IrGaV6 (Pm-3), superlattice with a 1 + 1 repeat
functional: MACE-MPA-0 (machine-learned potential)
volume: 13.6 Å^3/atom

Ti2MoRu4Ag (P4/mmm)
functional: r2SCAN
average DOS within approximately ±0.4 eV of the Fermi level: 0.618 states/eV per atom

InAlMn2 (P4/mmm)
functional: r2SCAN
magnetic moment: 1.72 Bohr magnetons per atom

RhW (Pmma)
functional: PET-OMat-S (machine-learned potential)
volume: 14.9 Å^3/atom

wurtzite silicon carbide
functional: GFN1-xTB (tight binding)
single-crystal elastic constant C44: 107.4 GPa
Poisson's ratio (Voigt–Reuss–Hill average): 0.231
calculated Vickers hardness (empirical relation): 20.07 GPa
longitudinal sound velocity v_l (polycrystalline): 11.37 km s⁻¹
transverse elastic wave velocity in the polycrystal: 6.721 km s⁻¹
θ_D from elastic constants: 987.4 K
expt.: SiC (3-layer polytype, F-43m): Debye temperature = 1110 K (calorimetric, T→0 limit from published cryogenic heat capacities); SiC (6H, P63mc): Knoop hardness = 2480 kgf/mm², or 24.32 GPa; SiC (phase not stated): Poisson's ratio = 0.19 (298 K), longitudinal speed of sound = 11400 m/s, or 11.4 km/s (ceramic, sintered, high density plate, ultrasound), transverse speed of sound = 7485 m/s (ceramic)

Co2Mn2TiZr (Imm2), superlattice with a 1 + 1 repeat
functional: mBEEF
remark: doubtful
magnetic moment: 0.67 Bohr magnetons per atom

Ru3Nb (P63/mmc)
functional: HISS+SOC
average DOS within approximately ±0.4 eV of the Fermi level: 0.842 states/eV per atom

Gd2VAsO8 (Pmma), 2 + 2 superlattice
functional: PBEsol+U
remark: doubtful
electron effective mass: 2.90 mₑ

V4Ta2TiZrGe4 (Pmm2), superlattice with a 1 + 1 repeat
functional: r²SCAN-L
average DOS within approximately ±0.4 eV of the Fermi level: 0.506 states/eV per atom

Sr2OTe (P4/nmm)
functional: r2SCAN
remark: doubtful: two programs disagree under PBEsol
formation energy from the elements: -2.52 eV atom⁻¹

WVLa2N4 (P4/mmm), superlattice with a 1 + 1 repeat
functional: HSE06
average DOS within approximately ±0.4 eV of the Fermi level: 0.287 states/eV per atom

NiCoPdPt3Ge6 (Pm)
functional: r2SCAN
formation energy from the elements: -0.24 eV atom⁻¹